PBE+U predicts that Sr₂SbCoO₅ [Ima2] has a lattice constant a of 15.40 Å, a lattice constant b of 6.114 Å and a lattice constant c of 5.877 Å.
DFT-PBE gives ordered Mo₀.₅W₀.₅N [P3m1] a lattice constant a of 2.857 Å, a lattice constant c of 22.95 Å, a density of 12.60 g/cm³ and a mean distance to the nearest neighbour of 2.178 Å.
In the lab, unstrained CaZn2P2 (trigonal P-3m1 Zintl phase) shows a = 4.038, c = 6.836 Å (powder X-ray diffraction refinement). DFT-PBEsol predicts that CaZn₂P₂ [P3̄m1] (+0.75% biaxial strain in the (11-20) plane) has a lattice constant a of 4.006 Å, a lattice constant c of 6.783 Å, a density of 4.124 g/cm³, a mean distance to the nearest neighbour of 2.510 Å, a shortest distance from Zn to its first shell of neighbours of 2.410 Å and a longest distance from Zn to its first shell of neighbours of 2.513 Å.
rev-vdW-DF2 gives In₂PCl [P6̄m2] (at 4 GPa) a lattice constant a of 4.071 Å, a lattice constant c of 15.78 Å, a density of 4.343 g/cm³, a mean distance to the nearest neighbour of 2.615 Å, a shortest distance from In to its first shell of neighbours of 2.446 Å and a longest distance from In to its first shell of neighbours of 2.783 Å.
DFT-PBEsol predicts that ordered Sn₀.₅Ge₀.₅Se₀.₅Te₀.₅ [R3m] (+1.5% biaxial strain in the (0001) plane) has a lattice constant a of 4.240 Å, a lattice constant c of 20.55 Å, a density of 6.196 g/cm³, a mean distance to the nearest neighbour of 2.870 Å, a shortest distance from Ge to its first shell of neighbours of 2.873 Å and a longest distance from Ge to its first shell of neighbours of 2.988 Å.
DFT-PBE predicts that ordered Ba₀.₅Sr₀.₅ZrS₃ [P6̄m2] (at 2 GPa) has a lattice constant a of 6.744 Å, a lattice constant c of 6.163 Å, a density of 4.103 g/cm³, a mean distance to the nearest neighbour of 2.712 Å, a shortest distance from S to its first shell of neighbours of 2.547 Å and a longest distance from S to its first shell of neighbours of 2.548 Å.
DFT (r2SCAN) predicts that Pb2CuTeO6 [I4/m] (+2% biaxial strain in the (001) plane) has a lattice constant a of 5.518 Å, a lattice constant c of 8.591 Å, a density of 8.907 g/cm³, a mean distance to the nearest neighbour of 2.094 Å, a shortest distance from O to its first shell of neighbours of 1.920 Å and a longest distance from O to its first shell of neighbours of 2.011 Å.
DFT-PBE gives FeCo₉ [P6̄m2] (+3% uniaxial strain along [1-100]) a lattice constant a of 2.538 Å, a lattice constant c of 20.19 Å, a density of 8.834 g/cm³, a mean distance to the nearest neighbour of 2.457 Å, a shortest distance from Co to its first shell of neighbours of 2.455 Å and a longest distance from Co to its first shell of neighbours of 2.567 Å.
DFT-PBEsol predicts that Cu₂CdSnTe₂S₂ [Fmm2] has a lattice constant a of 8.269 Å, a lattice constant b of 8.278 Å, a lattice constant c of 11.59 Å, a density of 5.673 g/cm³, a mean distance to the nearest neighbour of 2.422 Å and a shortest distance from Sn to its first shell of neighbours of 2.504 Å.
As measured, NbN (phase not stated) has a density of 8.4 g/cm³ (298 K). DFT (r2SCAN) predicts that NbN [P6₃mc] has a lattice constant a of 3.175 Å, a lattice constant c of 6.011 Å, a density of 6.766 g/cm³, a mean distance to the nearest neighbour of 1.973 Å and a shortest distance from Nb to another atom of 1.973 Å.
Experiment gives CrSb2 (loellingite, Pnnm) a density of 7.24 g/cm³. DFT-PBEsol predicts that CrSb₂ [Pnn2] has a lattice constant a of 5.946 Å, a lattice constant b of 6.801 Å, a lattice constant c of 3.252 Å, a density of 7.463 g/cm³, a mean distance to the nearest neighbour of 2.652 Å and a shortest distance from Cr to its first shell of neighbours of 2.652 Å.
DFT-PBE gives AgBiSbCl [R3m] (at 1 GPa) a lattice constant a of 4.206 Å, a lattice constant c of 26.32 Å, a density of 5.858 g/cm³, a mean distance to the nearest neighbour of 2.722 Å and a mean distance from the Ag site to its 4 nearest neighbours of 2.639 Å.